compound, space group, lab value, functional, remark, maximum zone-center phonon frequency (no LO-TO splitting) [cm⁻¹]
neodymium oxyhydride, P4/nmm, -, r2SCAN, without LO-TO splitting, 1089
TlNi2S2, I4/mmm, -, r2SCAN, without LO-TO splitting, 314
Pb2PdBr6, P2_1/c, -, r2SCAN+rVV10, without LO-TO splitting, 247
BaBiTaO6, P-31c, -, r2SCAN, without LO-TO splitting, 709
Zr2CN, P4/mmm, -, r2SCAN, without LO-TO splitting, 512
Ca4Ta2O9, P-3c1, -, r2SCAN, without LO-TO splitting, 776
ZnInF4, P1, -, r2SCAN, without LO-TO splitting, 501
BaCo2V2O8, R-3, -, r2SCAN+U, without LO-TO splitting, 949
Sc5CuIn3, P6_3/mcm, -, r2SCAN, has imaginary modes; without LO-TO splitting, 258
Ca3YTi4O12, Pm, -, r2SCAN+U, without LO-TO splitting, 697
4H-strontium manganite, P6_3/mmc, "SrMnO3 (Pm-3m): highest zone-centre phonon 508 cm⁻¹ (polycrystal, 95.8% dense, 80 K, Raman)", PBEsol+U, has imaginary modes; without LO-TO splitting, 821
bismuth tungstate, Cmc2_1, "Bi2WO6 (orthorhombic Aurivillius, Pca21): highest zone-centre phonon 816 cm⁻¹ (powder, 300 K, Raman)", r2SCAN, has imaginary modes; without LO-TO splitting, 994
Ba2RuO2Se2, C2/m, -, r2SCAN, without LO-TO splitting, 621
SrPd2P2, I4/mmm, -, r2SCAN, without LO-TO splitting, 386
Ba2Cu5F14, C2/c, -, r2SCAN, has imaginary modes; without LO-TO splitting, 551
Ba3Ti2O7, Fmm2, -, r2SCAN, without LO-TO splitting, 616
LiDyS2, R-3m, -, r2SCAN, without LO-TO splitting, 289
BeGeN2, Pna2_1, -, r2SCAN, without LO-TO splitting, 823
GeSi7O16, P3121, -, r2SCAN, without LO-TO splitting, 1201
Ba2FeInO5, Cmc21, -, r2SCAN+U, without LO-TO splitting, 674
orthorhombic Li2NiO2, -, -, r2SCAN+U, without LO-TO splitting, 636
Rb2Se2, P-62m, -, r2SCAN+rVV10, without LO-TO splitting, 268
CdO, R3m, "CdO (rocksalt, Fm-3m): highest zone-centre phonon 262 cm⁻¹ (infrared measurements)", r2SCAN, without LO-TO splitting, 459
AgScZrS4, Imma, -, r2SCAN, without LO-TO splitting, 362